First-principles data

(11-20)-oriented NbNaO2 surface (P6_3/mmc), 6.0 Å thick film | revPBE | computed band gap 0.00 eV
(100)-oriented GeSiO4 surface (C2/m), 8.7 Å thick film | r2SCAN meta-GGA | electron affinity 5.59 eV
BC2N (Pmm2), Se substituting for B, 1 in 8 | GGA-PBEsol | lattice constant a 2.562 Å | lattice constant b 2.630 Å | lattice constant c 3.783 Å | mean distance from the doped site to its 4 nearest neighbours 1.966 Å | change in volume per atom 9.127 %
SnGe3Si2N8 (Pm), aluminum atom occupying a germanium lattice site (site 1 of 3), 16.7% Al substitution | GGA-PBEsol (remark: doubtful: the moment doesn't fit the electron count, so bands are partly filled on this k-mesh) | net spin moment of the cell 0.639 μB | largest spin moment on one atom 0.095 μB
GaAl3O6 (Cm) | PET-OMAD-S (machine-learned potential) | energy of mixing from Ga2O3 and Al2O3 in the C2/m structure 15.86 meV/atom
(100)-oriented Al2Ga3As5 surface (Imm2), 4.1 Å thick film | SCAN | electron affinity 3.67 eV
MoP2 (molybdenum diphosphide) (C2/m), (100) surface plane, 7.4 Å thick film | DFT-LDA | computed band gap 0.00 eV [observed: bulk MoP2 (orthorhombic Cmc21): band gap 0 eV (metallic, no gap)]
bulk Janus 2H-MoSSe, neutral antisite molybdenum on the sulfur sublattice, simulation box of 24 atoms | rev-vdW-DF2 | mean outward shift of the defect site's first shell of neighbours -0.058 Å | largest shift of a host atom 0.080 Å
YNbO4 (yttrium niobate) (P2/c), (001) surface plane, 7.9 Å thick film | GGA-PBEsol | electron affinity 3.64 eV
PtTi2Ba4O10 (Cmce) | HSE06 hybrid DFT | computed widest gap near the Fermi level 3.619 eV | computed gap between filled and empty levels 3.619 eV
LuAg (Pm-3m) | GGA-PBE | lattice constant a 3.559 Å [observed: a = 3.54 Å (CsCl type, 298 K)]
spinel MgIn2O4 (Fd-3m), neutral In vacancy, 28-atom cell | GGA-PBE (remark: doubtful) | net spin moment of the cell 2.999 μB
Co (cobalt) (Fm-3m), (001) surface plane, 14.0 Å thick film | vdW-DF-cx | density of states within about 0.2 eV of the Fermi level 1.174 states/eV per atom | spin polarisation near the Fermi level -72.31 % | largest spin moment on one atom 1.798 μB
(110)-oriented L10 GaMn surface, 3.8 Å thick film | GGA-PBE | surface energy 1.40 J/m²
NiZnTa4Se10, two-dimensional crystal | GGA-PBEsol (remark: doubtful) | work function 4.78 eV
AgW3 (Pm-3m) | PET-OMat-S (machine-learned potential) | volume 16.2 Å³ per atom